First-principles data

1. C24H12Cl4N4O2S8 (space group P-1), at 1 GPa: rVV10 V/N 12.1 A^3/atom; vs measured: C24H12Cl4N4O2S8 (P-1) at ambient pressure: volume 13.26 Å³/atom (293 K, diffraction)
2. As2S2Se (space group R3m), -1% (0001) biaxial strain: rev-vdW-DF2 V/N 21.0 A^3/atom
3. Ti3Ru (space group Fm-3m), P = 10 GPa: AM05 V/N 14.2 A^3/atom
4. EuRh2 (space group Fd-3m), -2.4% biaxial strain in the (001) plane: BEEF-vdW V/N 18.6 A^3/atom; vs measured: unstrained EuRh2 (Fd-3m): volume 17.73 Å³/atom (diffraction)
5. Sc3CuPd (space group P2/m): HSE06 hybrid DFT V/N 20.4 A^3/atom
6. Zr3Ni4Ge2Si2 (space group Immm), +2% (010) biaxial strain: PET-OMat-S (machine-learned potential) V/N 15.1 A^3/atom
7. CsYbF3 (space group Pm-3m): r2SCAN+rVV10 V/N 17.1 A^3/atom
8. Mg2Sc2Co (space group I4/mmm), P = 2 GPa: DFT (PBEsol) V/N 18.9 A^3/atom
9. HgGaCl4 (space group P-1), uniaxially strained by +2.4% along [100]: CHGNet 0.3.0+D3(BJ) (machine-learned potential) V/N 27.1 A^3/atom
10. CdHg3MgTe5 (space group R3m), P = 6 GPa: DFT (PBEsol) V/N 30.6 A^3/atom
11. TiWS3Se (space group R3m): r2SCAN+D3(BJ) V/N 19.0 A^3/atom
12. In2B3N5 (space group I-4m2), P = 8 GPa: PET-OMat-S (machine-learned potential) V/N 8.9 A^3/atom